{"formula": "CaLaCuGe", "sg": "F-43m", "xc": "DFT-HSE06", "calculated band gap [eV]": 0.00}
{"formula": "AlSiP", "sg": "R3m", "xc": "DFT-HSE06", "calculated band gap [eV]": 1.75}
{"formula": "LiMnNpO6", "sg": "P42nm", "xc": "DFT-HSE06", "calculated band gap [eV]": 2.38}
{"formula": "Rb2YBiS4", "sg": "P2/m", "xc": "DFT-HSE06", "calculated band gap [eV]": 2.74}
{"formula": "K2PmInCl6", "sg": "R3", "xc": "DFT-HSE06", "remark": "4f levels left out", "calculated band gap [eV]": 4.44}
{"formula": "KAgHgBr6", "sg": "P1", "xc": "DFT-HSE06", "calculated band gap [eV]": 2.57}
{"formula": "HoCl2F", "sg": "Immm", "xc": "DFT-HSE06", "remark": "4f levels left out", "calculated band gap [eV]": 5.74}
{"formula": "Rb2CuZn3F12", "sg": "P21/m", "xc": "DFT-HSE06", "calculated band gap [eV]": 0.00}
{"formula": "RbRhAs2O7", "sg": "P-1", "xc": "DFT-HSE06", "calculated band gap [eV]": 3.34}
{"formula": "Na3Pm2HoSe6", "sg": "C2/m", "xc": "DFT-HSE06", "remark": "4f levels left out", "calculated band gap [eV]": 2.56}
{"formula": "In3SbSe2", "sg": "I4/mmm", "xc": "DFT-HSE06", "calculated band gap [eV]": 0.00}
{"formula": "YHf3Ir2", "sg": "Pmc21", "xc": "DFT-r2SCAN", "calculated band gap [eV]": 0.00}
{"formula": "C10H13Cl2NO4", "sg": "P-1", "xc": "DFT-HSE06", "calculated band gap [eV]": 2.24}
{"formula": "C10H14Br2ClN", "sg": "P-1", "xc": "DFT-HSE06", "calculated band gap [eV]": 4.69}
{"formula": "hollandite TiO2", "sg": "I4/m", "xc": "DFT-HSE06", "calculated band gap [eV]": 4.21, "measured": "TiO2 (anatase, I41/amd): band gap 3.2 eV"}
{"formula": "Cs4PaU3S12", "sg": "Im-3m", "xc": "DFT-HSE06", "calculated band gap [eV]": 1.60}